Calculated properties

crystal & space group & system & method & remark & result & experiment \\
\hline
Ba₂CrO₆Os & Fm3̄m, #225 & transition: Curie & r²SCAN linear response & - & Weiss constant θ from linear-response J_ij -848 K; spin-wave bandwidth (linear response) 162 meV & - \\
Pt₃Ru & Pm3̄m, #221 & - & r2SCAN meta-GGA & - & calculated E_g 0.0 eV & - \\
VMn & Pm-3m & - & r²SCAN+rVV10 & - & maximum local magnetic moment 2.50 μ_B; magnetization 0.09 T; magnitude of the spin polarization at the Fermi level 10 % & - \\
Eu₂F₆Mg & P3̄m1, #164 & - & r2SCAN meta-GGA & - & maximum local magnetic moment 6.82 μ_B; magnetization 1.44 T; energy by which FM order is favored over the best competing order 2 meV per magnetic atom & - \\
BaH₃O₅Sb & P1̄, #2 & - & r²SCAN+rVV10 & - & E_form -1.8 eV per atom & - \\
CoMnFeO4 & Imma & - & r²SCAN+U & - & calculated E_g 0.7 eV & - \\
B₆EuNb₂ & P6/mmm, #191 & - & r2SCAN meta-GGA & - & maximum local magnetic moment 6.54 μ_B; magnetization 0.00 T; magnitude of the spin polarization at the Fermi level 0.0 %; energy by which FM order is favored over the best competing order -19 meV per magnetic atom & - \\
HgNTi₃ & Pm3̄m, #221 & - & DFT (PBE) & - & V/N 15 Å³ per atom & - \\
ClIPd & P2₁/c, #14 & - & r²SCAN+rVV10 & - & ρ_calc 5.38 g/cm³; energy relative to the most stable decomposition products 26 meV per atom; cohesion energy 2.87 eV per atom & - \\
CO₃V₃ & Pm3̄m, #221 & - & DFT (PBE) & - & E_form -1.6 eV per atom & - \\
NH4P & P21/c & - & r²SCAN+D4 & - & E_form -0.2 eV per atom & - \\
Ag₂CeMg & Fm3̄m, #225 & - & DFT (PBE) & - & B_0 57 GPa & - \\
Cu₅Na₂S₅ & P3m1, #156 & - & r2SCAN meta-GGA & - & ρ_calc 4.19 g/cm³; energy relative to the most stable decomposition products 39 meV per atom; cohesion energy 3.58 eV per atom; D(E_F) 0.51 per eV per atom & - \\
C₅OsSc₄ & Pmmm, #47 & - & r2SCAN meta-GGA & - & net spin moment 0.1 μ_B/atom & - \\
H₂NiO₄Tc & Fdd2, #43 & - & r2SCAN meta-GGA & - & net spin moment 0.0 μ_B/atom & - \\
potassium nickel(IV) periodate & P312, #149 & - & r²SCAN+rVV10 & - & calculated E_g 1.8 eV & - \\
CuRb₂S₄V & Fddd, #70 & - & r2SCAN meta-GGA & - & E_form -1.1 eV per atom & - \\
ferric oxyhydroxide & R3m, #160 & - & r²SCAN+U+rVV10 & - & ρ_calc 3.98 g/cm³; energy relative to the most stable decomposition products 57 meV per atom & FeO(OH) (goethite, Pnma): density 4.3 g/cm³ (specific gravity) \\
Na4Ba3V4O15 & R-3m & - & r²SCAN+U & - & V/N 17 Å³ per atom & - \\
LiScSe2 & C2/m & gap: HSE06, wavelength: 589, thickness: 500 & r²SCAN+D4 with independent particles and HSE06's gap, where absorption reaches 1 per μm & by direct transitions alone, 0.87 eV above the indirect gap & photon energy at which the absorption coefficient reaches 1 μm⁻¹ 2.30 eV & - \\
Cu₃La₄O₁₂Re & R3m, #160 & - & r2SCAN meta-GGA & - & ρ_calc 6.14 g/cm³; energy relative to the most stable decomposition products 97 meV per atom; cohesion energy 5.87 eV per atom & - \\
BrCsCu₂I₂ & Cmcm, #63 & - & r²SCAN+rVV10 & - & E_form -0.8 eV per atom & - \\
Bi₂O₇Te₂Th₃ & P3̄m1, #164 & - & a Pourbaix diagram (r²SCAN+rVV10, with tabulated energies of ions and oxides) & - & highest atomic fraction in aqueous or gaseous species (excluding O and H atoms) at pH 7 over the potential range −0.7 to 0.7 V 29 %; volume of O-bearing solid corrosion products normalised to the parent volume where the parent is least stable in the −0.7 to 0.7 V window at pH 7 0.5; maximum aqueous decomposition free energy ΔG_pbx between −0.7 and 0.7 V at pH 7 0.33 eV per atom & - \\
GaMnY & P4/nmm, #129 & - & r2SCAN meta-GGA & - & ρ_calc 5.69 g/cm³; energy relative to the most stable decomposition products -7 meV per atom; cohesion energy 3.91 eV per atom; D(E_F) 0.46 per eV per atom & - \\